Calculated properties

Ca3Al3Si2NbO14 in P321
functional: HSE
computed direct band gap: 5.684 eV
directionally averaged hole effective mass (harmonic mean): 2.825 mₑ

BaGeTeO6 in P-6c2, No. 188
functional: r²SCAN
cell volume per atom: 14.6 Å³/atom

Sr3Bi2S6 in R-3m, No. 166, lattice parameters set to Sr3Bi2Se6 values
functional: r²SCAN+D3(BJ)
remark: doubtful: a control may not isolate what it is meant to, or may not be quite as described
computed energy band gap: 1.63 eV

MgTaCoAu in P4mm, on the lattice of MgTaPtAu
functional: r²SCAN+rVV10
near-Fermi-level density of states (DOS, window half-width ≈ 0.2 eV): 0.746 states/eV per atom
average electron speed at the Fermi level: 3.226 10⁵ m/s

brookite TiO2 in Pbca, No. 61, ε_[100] = -0.75%, uniaxial
functional: GFN1-xTB (tight binding)
cell volume per atom: 9.6 Å³/atom
observed: unstrained TiO2 (Pbca): volume = 10.72 Å³/atom (diffraction)

Hf3Zr3GeSi2 in P-62m, No. 189, +1.5% (11-20) biaxial strain
functional: HSE
computed energy band gap: 0.00 eV

LaTaN2O in Fmmm, No. 69, +0.75% (001) biaxial strain
functional: HSE
maximum first-shell bond length around tantalum: 2.070 angstrom
perpendicular strain ε_⊥ along the (001) normal: -0.416 %

WIr4 in I4/m
functional: r²SCAN-L
computed energy band gap: 0.00 eV

CeRu2Sb2 in I4/mmm, No. 139
functional: PET-OMat-S (machine-learned potential)
ΔH_f: -0.38 eV/atom

Sr2PdGa3 in Fmmm, No. 69
functional: GGA-PBEsol
ΔH_f: -0.54 eV/atom

RhMn3Ag2 in Amm2, No. 38
functional: PBEsol+DMFT
remark: not the ground state
computed energy band gap: 0.00 eV

C8H10P2 in P21/c, at 2 GPa
functional: r²SCAN+D3(BJ)-ATM
remark: doubtful
m_e*: 1.60 mₑ